r2SCAN meta-GGA gives the (110) surface of tetragonal ZnCrTi₂ (space group No. 123) (thickness t = 10.8 Å) a specific surface energy of 2.3 J/m².
r2SCAN meta-GGA predicts that a neutral Ta vacancy in TaRuP (space group Pnma) (24-atom cell, from the pure elements) has a formation energy of 2.3 eV.
HSE12s gives orthorhombic Zn₃MgO₄ (space group No. 63) a theoretical bandgap energy of 3.6 eV. In experiments on Mg0.25Zn0.75O (alloy, wurtzite, P63mc), the band gap is 3.8 eV (film, 300 K, optical absorption).
HISS gives a (112̄0)-oriented film of CuYP (thickness: approx. 8 Å, indexing: ordered cell) an E_vac − EF of 3.9 eV.
TM gives Br substituting for O (site 3 of 4) in Ba2LaCu3O7 (space group P4mm) (1 in 28) an electronic DOS in a window of about ±0.4 eV centered on the Fermi energy of 0.352 states/eV per atom.
rev-vdW-DF2 gives tetragonal La₈Ge₅Sb (space group No. 82) an electronic DOS in a window of about ±0.4 eV centered on the Fermi energy of 0.630 states/eV per atom.
TPSSh gives indium(III) arsenide (InAs) (remark: doubtful) a theoretical largest spacing between adjacent energy levels near the Fermi level of 0.266 eV. Measurements on it find a band gap of 0.36 eV (300 K).
PET-OMAD-S (machine-learned potential) gives TiW8 (space group I4/mmm) (remark: without LO-TO splitting) a highest Γ-point phonon frequency of 273 cm-1.
DFT-LDA gives an As atom occupying a S lattice site (As_S) (3-fold site) in monoclinic FeU₂S₅ (space group No. 15) (substituted fraction x = 1/20) an electronic DOS in a window of about ±0.4 eV centered on the Fermi energy of 1.519 states/eV per atom, a spin polarization near the Fermi level of 51.31 %, a total spin moment ms of the cell of 14.99 μB and a largest on-site spin moment of 1.407 μB.
DFT-LDA predicts that the (101̄0) surface of hexagonal zinc telluride (ZnTe) (space group No. 186) (thickness t = 3.7 Å) has a theoretical Eg^dir of 1.927 eV. In experiments on bulk ZnTe (F-43m), the band gap is 2.26 eV (298 K).
rMS-RPBEl gives a neutral Sn-on-Mg antisite defect (Sn_Mg) (site 3 of 5) in tetragonal Sn₃InMg₁₂ (space group No. 123) (32-site supercell, all Δμ = 0 relative to the elemental phases) (remark: doubtful: it includes the strain energy of another functional's geometry) a formation energy of 0.1 eV.
r2SCAN+SOC gives rhombohedral W₄Ti₄C₅ (space group No. 160) an electronic DOS in a window of about ±0.4 eV centered on the Fermi energy of 0.443 states/eV per atom.